Computed values

Compound; Space group; Case; experiment; Theory; Remark; Result
Ta₂Ni₃; P4/nmm, no. 129; (113) facet, spin polarization neglected; -; DFT (r2SCAN); -; work function 3.93 eV
InZr4N3; P63/mmc; -; -; DFT (r2SCAN); −2.96 eV on another face; adsorption energy of F by r2SCAN -2.522 eV
Ag3AuTe2; I4132; -; band gap 0.58 eV (cubic petzite, powder, 300 K, UV-Vis-NIR diffuse reflectance); hybrid DFT (HSE06); -; "computed least direct gap 0.59 eV; computed band gap with spin-orbit coupling 0.45 eV"
Li₂IrAl; F4̄3m, no. 216; -; -; DFT (PBEsol); -; "shear modulus 46 GPa; Young's modulus 121 GPa"
L12 Cu₃Au; Pm3̄m, no. 221; (111) facet; -; PET-MAD, on structures that it relaxed and DFT didn't; on (111), O next to Cu, H to Au and Cu; "barrier to splitting gaseous H2O by a learned potential, which relaxed the structures 0.69 eV; barrier to splitting adsorbed H2O by a learned potential, which relaxed the structures 1.06 eV; transition-state energy for splitting H2O by a learned potential, which relaxed the structures 0.69 eV"
SrNiGa3; I4mm; -; -; DFT (r2SCAN); -; magnetic moment 0.00 μB per atom
ZnAl₁₀O₁₆; Cm, no. 8; -; -; DFT (r2SCAN); -; magnetic moment 0.00 μB per atom
PdSeO₄ (palladium selenate); C2/c, no. 15; -; -; r2SCAN+rVV10; -; volume 14.0 Å³ per atom